How well do first-principles methods describe La2Al2I (P63/mmc)?

Lattice constant c
- calculated, PBE: 17.71 Å
- calculated, r2SCAN: 17.8 Å
- calculated, PBEsol: 17.23 Å
- lab: 17.605 Å (diffraction)

Lattice constant a
- calculated, PBEsol: 4.362 Å
- calculated, r2SCAN: 4.398 Å
- calculated, PBE: 4.398 Å
- lab: 4.372 Å

Volume
- calculated, PBE: 29.68 Å³/atom
- calculated, PET-OMat-S (machine-learned potential): 29.68 Å³/atom
- calculated, PET-OMAD-S (machine-learned potential): 28.19 Å³/atom
- calculated, r2SCAN+rVV10: 29.36 Å³/atom
- calculated, PBEsol: 28.39 Å³/atom
- calculated, r2SCAN: 29.82 Å³/atom
- lab: 29.14 Å³/atom (diffraction)